Calculated properties

formula; symmetry; case; functional; calculated bandgap [eV]; measured
MnZnTe2; Pnnm; (001) surface, 4.2 Å film; DFT-PBE; 0.00; bulk MnZnTe2 (alloy, F-43m): optical gap 2.0 eV (UV-vis-NIR absorption edge)
Ga₂PAs; C2/m, no. 12; -; PBEsol+D3; 0.38; Ga2PAs (alloy, F-43m): band gap 2.0 eV (300 K)
Ruddlesden-Popper Ba2PbO4; I4/mmm; (001) surface, 20.1 Å film; HSE06@PBE; 2.33; bulk Ba2PbO4 (tetragonal, I4/mmm): band gap 1.7 eV (powder)
Sb2S3; C2/m; sheet, 1 layer; HSE06@PBE; 1.98; bulk Sb2S3 (orthorhombic stibnite, Pnma): band gap 1.7 eV (single crystal, optical absorption)
cadmium sulphide; -; (112̄0)-cut slab, t ≈ 8 Å, outermost S atoms replaced with Te; HSE03; 2.58; -
wurtzite zinc selenide; P6₃mc, no. 186; (112̄0)-oriented surface, thickness t = 4.0 Å; HSE06@PBE; 3.65; bulk ZnSe (wurtzite, P63mc): band gap 2.8 eV
SnGeSe2; Pmc21; sheet, 2 layers; DFT (LDA); 0.73; -
hafnia; -; (001)-cut slab, t ≈ 8 Å, outermost Hf atoms replaced with Zr; RPBE; 3.03; -
AlTaO4; Pbcn; -; HSE06@PBE; 5.31; -
GaInO3; Cm; -; HSE06@PBE; 3.00; GaInO3 (β-Ga2O3 type, C2/m): band gap 3.3 eV (approximate)
Cd₃SSe₂; I4̄m2, no. 119; (100)-oriented surface, thickness t = 4.3 Å; DFT-r2SCAN; 2.29; -
Zn₂PBr; R3m, no. 160; 2D sheet, 3-layer-thick film; PBE+rVV10L; 0.00; -
hexagonal close-packed technetium; -; (101̄0)-oriented surface, thickness t = 11.8 Å; DFT-r2SCAN; 0.00; bulk Tc (hcp, P63/mmc): band gap 0 eV (a metal, no gap)
silicon carbide; C2/m, no. 12; (100)-oriented surface, thickness t = 10.0 Å; DFT-r2SCAN; 0.96; bulk SiC (4H, P63mc): band gap 3.26 eV (indirect)
Cd2STe; R3m; (11-20) surface, 8.9 Å film; PBE0@PBE; 2.75; -
phenacite-type germanium nitride; -; -; HSE06@PBE; 3.28; -